First-principles data

| formula | symmetry | case | method | remark | result | experiment |
|---|---|---|---|---|---|---|
| tetragonal V2CrIr2CuGa2 | P-4m2, tetragonal | - | DFT (PBEsol) | - | density of states within about 0.2 eV of the Fermi level 0.548 states/eV per atom | - |
| trigonal Cs2ReF6 | P-3m1, trigonal | biaxial ε_∥ = +0.75%, (0001) plane | DFT (r2SCAN) | - | largest spin moment on one atom 2.568 μB; energy relative to the unstrained cell 0.089 meV/atom; mean in-plane stress, positive in tension 0.357 GPa | - |
| orthorhombic Ta2WCo5 | Pmmm, orthorhombic | 12 GPa | SevenNet-0 (machine-learned potential) | - | volume 12.3 Å³ per atom | - |
| tetragonal La3ZnN | P4/mmm, tetragonal | - | DFT (r2SCAN) | - | volume 24.5 Å³ per atom | - |
| tetragonal CoPt3Al12 | P4/mmm, tetragonal | - | EAM (force field) | - | volume 15.3 Å³ per atom | - |
| cubic Ni2CuSn | Fm-3m, cubic | uniaxial strain ε = +1% along [110] | rev-vdW-DF2 | - | density of states within about 0.2 eV of the Fermi level 0.536 states/eV per atom; mean Fermi velocity 6.262 10⁵ m/s | - |
| bct In | - | ε = +3% along [001], all other strain components zero | TM | - | reflectance at 589 nm 90.91 %; refractive index at 589 nm 0.952; extinction coefficient at 589 nm 6.171; refractive index at 193 nm 0.092; extinction coefficient at 193 nm 1.772 | unstrained In (I4/mmm): refractive index 1 (at 488 nm) |
| orthorhombic LiGaSe2 | Ibam, orthorhombic | - | DFT-LDA | - | hole mass (harmonic mean over directions) 0.456 m_e | - |
| tetragonal CSe2 | P4_2/mnm, tetragonal | initial space group P42/mnm | PET-OMat-S+D3(BJ) (machine-learned potential) | - | formation energy 0.74 eV per atom | - |
| cubic NaSrTiNbO6 | F-43m, cubic | - | mBJ | - | mean electron effective mass 0.63 electron masses | - |
| tetragonal KGdRu2O6 | P4/mmm, tetragonal | using the KLaRu2O6 cell parameters | LAK | - | spin polarisation near the Fermi level -93.35 % | - |
| trigonal HfSn3SSe7 | P3m1, trigonal | - | SevenNet-l3i5+D3(BJ) (machine-learned potential) | - | bulk modulus 31 GPa | - |
| tetragonal Pt4Ru5 | I4/mmm, tetragonal | - | PET-OMat-S (machine-learned potential) | without LO-TO splitting | highest zone-center phonon frequency 219 cm⁻¹ | - |
| rhombohedral Mg3CrO6 | R3, rhombohedral | using the Mg3MoO6 cell parameters | MACE-MPA-0 (machine-learned potential) | - | elastic constant C44 29.98 GPa; Poisson's ratio (Hill average) 0.330; longitudinal speed of sound in a polycrystal 6.777 km/s; transverse speed of sound in a polycrystal 3.411 km/s; elastic Debye temperature 512.6 K | - |
| Ga4B4As6BiSb | Pm | - | DFT (r2SCAN) | - | formation energy 0.01 eV per atom | - |
| orthorhombic Bi2TeO6 | Cmce, orthorhombic | - | DFT (r2SCAN) | - | mean electron effective mass 0.48 electron masses | - |
| C6Al2Cl10N2S4 | P-1 | - | r2SCAN+D3(BJ) | doubtful | mean electron effective mass 2.12 electron masses | - |
| Sr2SiO4 | I4/mmm | - | MACE-MPA-0 (machine-learned potential) | - | lowest optical phonon at the zone centre (negative if imaginary) 140.9 cm⁻¹ | - |
| rhombohedral Mn3Sn2Se2 | R-3m, rhombohedral | - | DFT (PBEsol) | - | volume 16.9 Å³ per atom | - |
| chalcopyrite ZnSnP2 | I-42d | +3% biaxial strain in the (110) plane, other dimensions held | DFT (r2SCAN) | - | energy relative to the unstrained cell 21.21 meV/atom; mean in-plane stress, positive in tension 4.743 GPa | - |
| trigonal ordered Ga0.5Al0.5P | P3m1, trigonal | biaxial ε_∥ = +1%, (0001) plane | DFT-LDA | - | volume 20.4 Å³ per atom | - |
| monoclinic FeTaNbO6 | Cm, monoclinic | 120° spin spiral | DFT-LDA | - | net magnetic moment 0.00 μB per atom | - |
| monoclinic Ta2Nb7 | C2/m, monoclinic | 6 GPa | DFT (r2SCAN) | - | density of states within about 0.2 eV of the Fermi level 1.328 states/eV per atom | - |
| monoclinic ordered Na2CuI2.5Cl0.5 | C2/m, monoclinic | - | DFT (r2SCAN) | - | hole mass (harmonic mean over directions) 1.064 m_e | - |
| As3Al2N3P2 | Cm | - | PET-OMat-S (machine-learned potential) | - | bulk modulus 42 GPa | - |
| cubic UCo4In | F-43m, cubic | - | DFT (PBEsol) | - | formation energy -0.08 eV per atom | - |
| tetragonal Ti3Ir | P4/mmm, tetragonal | - | DFT (r2SCAN) | - | density 9.027 g/cm³; mean distance to the nearest neighbour 2.718 Å; lattice constant a 4.485 Å; lattice constant c 3.071 Å; shortest distance from Ir to another atom 2.718 Å | - |
| cubic Ru3Si | Fm-3m, cubic | - | hybrid DFT (HSE06) | - | net magnetic moment 0.97 μB per atom | - |
| monoclinic CrTi2HfC2N2 | Cm, monoclinic | Cm atomic arrangement with 42% mixed pairs | DFT (PBEsol) | - | density of states within about 0.4 eV of the Fermi level 0.380 states/eV per atom; spin polarisation near the Fermi level -4.51 %; largest spin moment on one atom 1.968 μB; energy relative to the Cm order with 29% unlike pairs -13.10 meV/atom | - |
| orthorhombic Ca2RuO4 | Cmce, orthorhombic | 8 GPa | DFT-LDA | - | density of states within about 0.4 eV of the Fermi level 0.484 states/eV per atom; spin polarisation near the Fermi level -5.35 %; largest spin moment on one atom 0.534 μB | Ca2RuO4 (S-Pbca (insulating)) at ambient pressure: ordered moment 1.3 μB (for Ru, neutron powder diffraction) |
| monoclinic FeV2S6 | C2/m, monoclinic | uniaxial strain ε = +1% along [010] | rev-vdW-DF2 | - | volume 16.9 Å³ per atom | - |
| tetragonal Ti2Ir3CuSi4 | P-4m2, tetragonal | using the Zr2Ir3CuSi4 cell parameters | PET-OMat-S (machine-learned potential) | - | bulk modulus 149 GPa | - |